At the optB86b-vdW level, wolframite-type gallium orthotantalate shows a computed Eg of 3.57 eV. Experiment gives GaTaO4 (P2/c) a band gap of 4.61 eV (powder, diffuse reflectance). At the PET-OMat-S+D3(BJ) (machine-learned potential) level, GaBP2 (space group P3m1) shows a bulk modulus B0 of 110 GPa. At the HSE level, tellurium on the antimony site in trigonal SrMn2Sb2 (space group #164) (sublattice concentration 1/12) (remark: doubtful: it includes the strain energy of another functional's geometry) shows a substitution energy of 0.01 eV. At the GGA-PBEsol level, a (11-20) film of MnCuGa (t ≈ 8 Å, outermost Cu atoms replaced with Li) shows a work function φ of 3.88 eV. At the r²SCAN level, Be substituting for Pd in VPd3 (space group Pm-3m) (1 in 24) (remark: doubtful) shows a D(E) averaged from about 0.4 eV below to about 0.4 eV above EF of 0.758 states/eV per atom, a near-EF spin polarization of 62.01 % and a total spin moment ms of the cell of 13.47 μB. According to PET-OMAD-S (machine-learned potential), a neutral missing titanium atom in tetragonal HfTi4N4 (space group #87) (36-atom cell, chemical potentials of the pure elements) has a formation energy E_f of 3.95 eV. According to r²SCAN+D3(BJ)-ATM, monoclinic Sr2Ga2Ge (space group #12) has a D(E) averaged from about 0.2 eV below to about 0.2 eV above EF of 0.310 states/eV per atom. According to HSE, the (1 0 0) facet of orthorhombic InGaSSe (space group #31) (film thickness 5.8 Å) has an E_vac − E_VBM of 6.03 eV. At the HSE level, sulfur on the selenium site (next to 4 Zn) in tetragonal CdZn3Se4 (space group #115) (sublattice concentration 1/16) shows a substitution energy of -0.10 eV. At the optB88-vdW level, a sheet of monoclinic InRhF6 (space group #12) (2 monolayers) shows a directionally averaged hole effective mass (harmonic mean) of 4.723 m₀. According to r²SCAN+D3(BJ), a sheet of Al2Si2P3Br3 (space group P31m) (2 layers) has an energy of cleavage of 0.21 J/m². At the vdW-DF2 level, the (10-10) facet of trigonal MgYNi2Ga2 (space group #164) (film thickness 14.4 Å) shows a D(E) averaged from about 0.2 eV below to about 0.2 eV above EF of 0.698 states/eV per atom. According to SevenNet-l3i5 (machine-learned potential), orthorhombic MnVCrWO8 (space group #35) has an E_mix (ref. MnCr2WO8 and MnV2WO8, both Cmmm) of -10.91 meV atom⁻¹. According to DFT-LDA, a neutral scandium-on-copper antisite in hexagonal ScCu2Al3 (space group #191) (36-atom cell, chemical potentials of the pure elements) (remark: doubtful: it includes the strain energy of another functional's geometry) has a formation energy E_f of 1.38 eV. According to EAM (force field), Ta2W3Mo2 (space group R-3m) has a cell volume per atom of 16.4 Å³ per atom. At the PBEsol+DMFT level, a sheet of monoclinic MgVI4 (space group #10) (thickness 1 layer) shows a largest paramagnetic-state d-shell local moment at long times of 3.021 μB and a largest unscreened (instantaneous) d-shell local moment of 3.109 μB. According to HSE, a neutral hydrogen interstitial in orthorhombic PtNiCuAl (space group #47) (32-atom cell, chemical potentials of the pure elements) (remark: doubtful: it includes the strain energy of another functional's geometry) has a formation energy E_f of 0.14 eV. According to HSE, wurtzite magnesium selenide (space group #186) has a computed Eg of 3.64 eV. As measured, MgSe (zinc blende, F-43m) has a band gap of 4.05 eV (300 K). At the GGA-PBEsol level, the (11-20) facet of rhombohedral Al5P3AsSb (space group #160) (film thickness 8.0 Å) shows a CBM depth below vacuum of 4.41 eV. At the DFT-LDA level, a (110) film of SnAu (t ≈ 15 Å, outermost Sn atoms replaced with Bi) shows a D(E) averaged from about 0.2 eV below to about 0.2 eV above EF of 0.402 states/eV per atom. According to GGA-PBEsol, Sr substituting for Ca in CaPd3Au2 (space group P6/mmm) (1 in 6) has a substitution energy of -0.15 eV. According to r²SCAN, rhenium on the antimony site (5-fold site) in orthorhombic antimony(III) sulfide (sublattice concentration 1/16) (remark: doubtful: it includes the strain energy of another functional's geometry) has a substitution energy of 1.51 eV. According to r²SCAN, a neutral missing bismuth atom (site 2 of 2) in monoclinic Bi3AsSe2 (space group #15) (cell size N_atoms = 36) (remark: doubtful: the cells may differ in a second way, such as a distortion that only some of them made, so their differences needn't come from the stated change) has an average outward breathing displacement of the defect's nearest neighbours of -0.026 angstrom and a largest atomic shift in the host crystal of 0.762 angstrom. According to r²SCAN+D4, monoclinic B8As3P5 (space group #8) has a directionally averaged hole effective mass (harmonic mean) of 0.322 m₀. According to r²SCAN, a neutral missing gallium atom (site 1 of 4) in monoclinic InGa2AsSb2 (space group #6) (24-atom cell, chemical potentials of the pure elements) has a formation energy E_f of 2.24 eV. According to GGA-PBEsol, rhombohedral LiFeC2O6 (space group #148) (remark: not the ground state) has a highest spin magnetic moment among all atomic sites of 3.947 μB. At the GGA-PBEsol level, the (100) surface of CaNbIr2Al (space group I-4m2) (4.1 Å film) shows a D(E) averaged from about 0.2 eV below to about 0.2 eV above EF of 0.830 states/eV per atom. At the HSE level, rhombohedral BiAlO3 (space group #161) shows a computed maximum bandgap in the neighbourhood of the Fermi energy of 4.092 eV and a computed energy separation between the highest filled and lowest empty states of 4.092 eV. According to DFT-LDA, a neutral missing hafnium atom in cubic HfMn4Al (space group #216) (cell size N_atoms = 24) has a D(E) averaged from about 0.4 eV below to about 0.4 eV above EF of 1.325 states/eV per atom, a near-EF spin polarization of 7.14 % and a highest spin magnetic moment among all atomic sites of 0.387 μB. At the r²SCAN+D3(BJ)-ATM level, a sheet of monoclinic InGa5Se5S (space group #8) (2 monolayers) (remark: doubtful) shows a CBM depth below vacuum of 3.68 eV. At the r²SCAN level, monoclinic Mg4CdHg5S2Se8 (space group #6) shows a strong optical absorption onset E_onset at 10 μm⁻¹ of 2.166 eV, an optical reflectivity at a wavelength of 589 nm of 23.02 %, a 589 nm refractive index of 2.761, a 589 nm extinction coefficient of 0.450, a 193 nm refractive index of 2.138 and a 193 nm extinction coefficient of 1.612. According to HSE, the (11-20) surface of HfNbCN (space group P3m1) (6.2 Å film) (remark: doubtful: it includes the strain energy of another functional's geometry) has a specific surface energy of 3.05 J/m².